DFT results

We ran r²SCAN on the (121) facet of Fe4Ho3Ge4 [Immm] and found that its work function is 4.0 eV.

When ZnSiAsP [Cc] is calculated with HSE06, the calculated least direct gap is 1.79 eV and the calculated band gap with spin-orbit coupling is 1.76 eV.

We ran r2SCAN+U on MnCa2SbO6 [C2/m] and found that its magnetic moment is 0.0 μB/atom.

We ran HSE06 on Zn2ScSbO6 [R3] (temperature: 300) and found that its lattice thermal conductivity in its best direction at 300 K by the Boltzmann equation in HSE06 is 4.76 W/(m K), its mean lattice thermal conductivity with one isotope of each element at 300 K by the Boltzmann equation in HSE06 is 4.72 W/(m K), its share of the heat-carrying phonons' scattering that is by four-phonon collisions at 300 K by the Boltzmann equation in HSE06 is 14.3 %, its free path beyond which half of the heat is carried at 300 K by the Boltzmann equation in HSE06 is 44.1 nm, its lattice thermal conductivity along a at 300 K by the Boltzmann equation in HSE06 is 4.76 W/(m K) and its lattice thermal conductivity along b at 300 K by the Boltzmann equation in HSE06 is 4.76 W/(m K).

Experiment gives RbPO3 (P21/c) a volume of 16.50 Å³/atom (diffraction). We ran HSE06+D3 on RbPO3 [Pna21] and found that its volume is 17 Å³/atom.

When Li2AgAl [F-43m] is calculated with r²SCAN, the magnetic moment is 0.0 μB/atom.

Measurements on KTaO3 (Pm-3m) find a thermal conductivity of 13.1 W/(m K) (300 K). We ran Boltzmann equation in the hybrid HSE06 on KTaO3 [Pm-3m] and found that its share of the lattice thermal conductivity that is tunnelling between modes at 300 K by the Boltzmann equation in HSE06 is 10.41 %, its ratio of the best direction's lattice thermal conductivity to the worst's at 300 K by the Boltzmann equation in HSE06 is 1.00, its lattice thermal conductivity in its worst direction at 300 K by the Boltzmann equation in HSE06 is 6.39 W/(m K), its mean width of the phonons, as a share of their frequency, at 300 K by the Boltzmann equation in HSE06 is 4.81 % and its mean lattice thermal conductivity in HSE06 at 300 K is 6.39 W/(m K).

We ran Meep, on r2SCAN with the gap of HSE06 on luzonite-type In0.75Ga0.25As [P-43m] and found that its wire-grid extinction ratio at 193 nm is 19.8 dB and its wire-grid transmittance at 193 nm is 34 %.

We ran r²SCAN on the (100) facet of τ-Co21Hf2B6 and found that its surface energy is 2.7 J/m2.

We ran r²SCAN on MnBrF [Pmmn] and found that its formation energy is -2.0 eV/atom.

We ran HSE06 on CdZnTeSe [R3m] and found that its calculated band gap is 1.6 eV.

When Ag2TeSe2 [C2/m] is calculated with G0W0 from r2SCAN, the lifetime of electrons at 2 eV by G0W0 is 4.4 fs, the inelastic mean free path of electrons at 2 eV by G0W0 is 2.8 nm, the inelastic mean free path of electrons at 5 eV by G0W0 is 1.7 nm, the lifetime of holes at 2 eV by G0W0 is 4.3 fs and the inelastic mean free path of holes at 2 eV by G0W0 is 2.34 nm.